Calculated properties

* ZrOS (zirconium oxide sulfide) [P213], Se atom occupying a S lattice site, 1/8 substitution: PBE substitution energy E_sub 0.5 eV
* FeAl (iron monoaluminide) [Pm-3m]: LDA density of states within about 0.2 eV of the Fermi energy 1.101 states/eV per atom, mean carrier speed at the Fermi energy 3.198 10⁵ m/s, spin polarisation of the electronic states near the Fermi level -63.58 %, largest atomic spin magnetic moment 0.690 μB; vs measured: ordered moment = 0 μB (for Fe)
* Mo2W(0001) surface [P-3m1], thickness t = 8.2 Å: PBEsol work function φ 4.2 eV
* BaGa3NaP4 [P-43m]: PBE (remark: doubtful) density of states within about 0.4 eV of the Fermi energy 0.156 states/eV per atom
* titania(B) [C2/m], (0 0 1) face, thickness t = 6.3 Å: PW91 EA 4.2 eV; vs measured: TiO2 (phase not stated): electron affinity = 4.1 eV
* α-MoB2 [P6/mmm], (11-20) surface, 9.1 Å film: SevenNet-0 (machine-learned potential) surface energy σ 1.1 J m⁻²
* CHf2N4Ti3 [R3m], B atom occupying a N lattice site (site 3 of 4), 8.33% B doping: PBE density of states within about 0.4 eV of the Fermi energy 0.324 states/eV per atom
* Al5Mn2(1 0 0) surface [P4/mbm], thickness t = 8.8 Å: PBE work function φ 4.1 eV
* InN4Sc2Y [I-4m2]: PET-OMAD-S (machine-learned potential) G_VRH 117.8 GPa, isotropic Young's modulus in the Voigt–Reuss–Hill (VRH) scheme 290.1 GPa, C11 325.7 GPa, C12 101.0 GPa, C13 109.1 GPa, C33 330.4 GPa
* InN3ScY(0 1 0) surface [Imm2], thickness t = 4.7 Å: MACE-MPA-0+D3(BJ) (machine-learned potential) surface energy σ 1.3 J m⁻²
* As3Ga3In2Sb2 [R3m]: LDA calculated ε(lowest unoccupied) − ε(highest occupied) 0.000 eV
* Co (cobalt metal), (111)-cut slab, ca. 8 Å thick, outermost cobalt exchanged for palladium: PBEsol magnetic moment per atom 1.0 Bohr magnetons per atom
* CGe3Si2(0 1 0) surface [Cm], thickness t = 5.4 Å: PBE work function φ 5.0 eV
* CHf5N4 [R-3m], O atom occupying a N lattice site (site 1 of 2), 25% O doping: PBE density of states within about 0.4 eV of the Fermi energy 0.312 states/eV per atom
* Tl2O (thallous oxide), neutral vacant Tl site in a sheet, calculated in a cell of 36 atoms: HSE06 (remark: doubtful) work function φ 5.0 eV
* TiSiO4 (titanium orthosilicate) [Cmmm], neutral Ti antisite on the Si site, 24-atom supercell, elemental reference states: SevenNet-0+D3(BJ) (machine-learned potential) E_f -0.5 eV
* B1 zirconium monocarbide: PBEsol K_0 237 GPa; vs measured: bulk modulus = 206 GPa (298 K)
* KO6Sn2Ti [Amm2]: PBE density of states within about 0.4 eV of the Fermi energy 0.181 states/eV per atom
* NaLiCa2H2Si2O8 [P1]: PBEsol ρ_calc 2.750 g/cm3, mean nearest-neighbor separation 1.610 Å, a-axis lattice constant 5.344 Å, b 5.368 Å, c-axis length 6.905 Å, average distance from Na to its 6 nearest neighbors 2.438 Å
* Co2FePd(1 1 0) surface [P4mm], thickness t = 3.7 Å: PBE surface energy σ 2.0 J m⁻²
* rhombohedral Sb [R-3m]: PW91 (remark: doubtful) density of states within about 0.2 eV of the Fermi energy 0.084 states/eV per atom
* NbOS7TaW2 [Cm]: PBEsol average volume per atom 18 Å³ per atom
* TaNb3C4 [P-6m2], neutral B interstitial, 32-atom cell: PBEsol density of states within about 0.4 eV of the Fermi energy 0.348 states/eV per atom
* AlMo3 [Immm]: PET-MAD-S 1.6 (machine-learned potential) average volume per atom 15 Å³ per atom